## manganese mercury selenide (MnHgSe2) (space group Cm), uniaxial strain ε = +3% along [001]
r2SCAN+rVV10 results
maximum site-projected spin moment: 4.294 Bohr magnetons

## manganese phosphorus trisulfide (space group C2/m)
LDA+U results
maximum site-projected spin moment: 4.387 Bohr magnetons
measured: ordered moment = 4.43 μB (monoclinic layered, antiferromagnetic, for Mn, neutron powder diffraction)